* BaSi3Zn [#107], keeping the BaZnAl3 lattice: DFT (LDA) electronic density of states near the Fermi level (within about 0.2 eV) 0.451 states/eV per atom
* AlMn [#221]: DFT (r2SCAN) electronic density of states near the Fermi level (within about 0.2 eV) 0.505 states/eV per atom, average v_F 5.535 10⁵ m/s, spin polarization near E_F -42.37 %, maximum spin magnetic moment on a single atom 3.427 Bohr magnetons; vs lab value: AlMn (τ, P4/mmm): ordered moment = 1.94 μB (for Mn)
* Cu3Nb2 [#71]: DFT (LDA) electronic density of states near the Fermi level (within about 0.2 eV) 0.724 states/eV per atom
* Cu2MgPd3 [#164]: WC electronic density of states near the Fermi level (within about 0.2 eV) 0.409 states/eV per atom
* Au2CdTi [#225]: v2-sregTM electronic density of states near the Fermi level (within about 0.2 eV) 0.565 states/eV per atom, average v_F 4.710 10⁵ m/s
* FeIr7 [#225], under 15 GPa pressure: DFT (r2SCAN) (remark: not the ground state) electronic density of states near the Fermi level (within about 0.2 eV) 0.686 states/eV per atom, spin polarization near E_F 0.92 %, maximum spin magnetic moment on a single atom 3.438 Bohr magnetons
* AgCl6KP [#5]: WC electronic density of states near the Fermi level (within about 0.2 eV) 0.345 states/eV per atom
* OY3 [#182], keeping the Sc3O lattice: DFT (PBEsol) electronic density of states near the Fermi level (within about 0.2 eV) 0.973 states/eV per atom
* CoGaIrSc [#216]: DFT (r2SCAN) electronic density of states near the Fermi level (within about 0.2 eV) 0.224 states/eV per atom, average v_F 3.089 10⁵ m/s
* NbMo2Si6 [C222], +2% biaxial strain in the (001) plane, other dimensions held: rMS-RPBEl electronic density of states near the Fermi level (within about 0.2 eV) 0.281 states/eV per atom
* IrSiY2 [#38]: DFT (LDA) electronic density of states near the Fermi level (within about 0.2 eV) 0.712 states/eV per atom, average v_F 3.016 10⁵ m/s
* CuGeLu [#194]: PBEsol+D3(BJ) electronic density of states near the Fermi level (within about 0.2 eV) 0.318 states/eV per atom
* NiWTe [P3m1]: optB88-vdW electronic density of states near the Fermi level (within about 0.2 eV) 1.038 states/eV per atom, average v_F 2.576 10⁵ m/s, elastic stiffness constant C11 83.42 GPa, elastic stiffness constant C12 28.57 GPa, elastic stiffness constant C13 56.62 GPa, elastic stiffness constant C33 143.8 GPa
* AsCo2SiY [#107], keeping the YCo2SiP lattice: DFT (r2SCAN) electronic density of states near the Fermi level (within about 0.2 eV) 0.422 states/eV per atom, spin polarization near E_F 16.32 %, maximum spin magnetic moment on a single atom 0.725 Bohr magnetons
* AgCu2Pd3 [#164]: hybrid DFT (HSE06) electronic density of states near the Fermi level (within about 0.2 eV) 0.329 states/eV per atom
* NiPd2Sc3 [#123]: DFT (LDA) electronic density of states near the Fermi level (within about 0.2 eV) 0.626 states/eV per atom
* TiPdAuIn [F-43m], on the lattice of TiPdCuIn: DFT (r2SCAN) electronic density of states near the Fermi level (within about 0.2 eV) 0.515 states/eV per atom, average v_F 4.641 10⁵ m/s, ħω_p (directional average) 4.507 eV, product of resistivity and electron mean free path, averaged over directions 12.40 10⁻¹⁶ Ω m²
* Al3LaPd2 [#191]: WC electronic density of states near the Fermi level (within about 0.2 eV) 0.480 states/eV per atom
* Ta2Mo3 [Fmmm]: hybrid DFT (HSE06) electronic density of states near the Fermi level (within about 0.2 eV) 0.489 states/eV per atom
* D022-GaMn3, uniaxial [001] strain of +2%: DFT (PBEsol) electronic density of states near the Fermi level (within about 0.2 eV) 0.852 states/eV per atom, average v_F 2.814 10⁵ m/s, spin polarization near E_F -49.09 %, maximum spin magnetic moment on a single atom 2.566 Bohr magnetons, E_strain 1.565 meV per atom, longitudinal stress in uniaxial tension (+) or compression (−) 2.315 GPa; vs lab value: unstrained GaMn3 (I4/mmm): ordered moment = 2 μB (powder, for Mn, neutron diffraction)
* AgPdCuSn [I-4m2]: vdW-DF2 electronic density of states near the Fermi level (within about 0.2 eV) 0.423 states/eV per atom, average v_F 7.792 10⁵ m/s, ħω_p (directional average) 6.300 eV, ħω_p,ab 6.207 eV, bare c-axis plasma frequency ω_p,c 6.481 eV, product of resistivity and electron mean free path, averaged over directions 10.48 10⁻¹⁶ Ω m²
* Cu2InMg3 [#123], biaxial ε_∥ = +0.75%, (001) plane: DFT (LDA) electronic density of states near the Fermi level (within about 0.2 eV) 0.298 states/eV per atom
* Au5Cu [P-62m]: DFT (PBEsol) electronic density of states near the Fermi level (within about 0.2 eV) 0.302 states/eV per atom, ħω_p (directional average) 8.224 eV, ħω_p,ab 8.206 eV, bare c-axis plasma frequency ω_p,c 8.260 eV, product of resistivity and electron mean free path, averaged over directions 8.551 10⁻¹⁶ Ω m², bulk resistivity × MFP, basal plane 8.463 10⁻¹⁶ Ω m²
* ScAu4 [I4/m], +2.4% uniaxial strain along [110], other dimensions held: hybrid DFT (HSE06) electronic density of states near the Fermi level (within about 0.2 eV) 0.236 states/eV per atom, E_strain 5.976 meV per atom, longitudinal stress in uniaxial tension (+) or compression (−) 4.317 GPa